DFT results

| compound | symmetry | system | functional | remark | result | expt. |
|---|---|---|---|---|---|---|
| W$_{4}$Se$_{5}$Te$_{3}$ | P3m1, trigonal | - | DFT (LDA) | doubtful: it includes the strain energy of another functional's geometry | E$_{f}$ -0.4 eV per atom | - |
| Heusler TiCo$_{2}$Mn | Fm$\bar{3}$m, cubic | under +1.2% shear between [110] and [001] | DFT-PBE | - | near-Fermi-level density of states (DOS, window half-width ≈ 0.2 eV) 0.486 states/eV per atom; mean Fermi velocity ⟨v$_{F}$⟩ 2.985 10⁵ m/s; degree of spin polarisation around E$_{F}$ 59.75 %; maximum local spin moment 3.114 Bohr magnetons; ΔE vs. the undeformed cell 0.595 meV/atom; τ 1.254 GPa | - |
| cubic LaAlO$_{3}$ | Pm$\bar{3}$m, cubic | -3% strain applied along the [001] axis | DFT-PBEsol | - | mean atomic volume 11 Å³/atom | unstrained LaAlO3 (Pm-3m): volume 11.08 Å³/atom (diffraction) |
| SrHfO$_{3}$ | P4/mbm, tetragonal | +0.75% strain applied along the [110] axis | DFT-r2SCAN | - | ΔE vs. the undeformed cell 0.622 meV/atom; applied uniaxial stress (σ > 0 for tension) 2.130 GPa | - |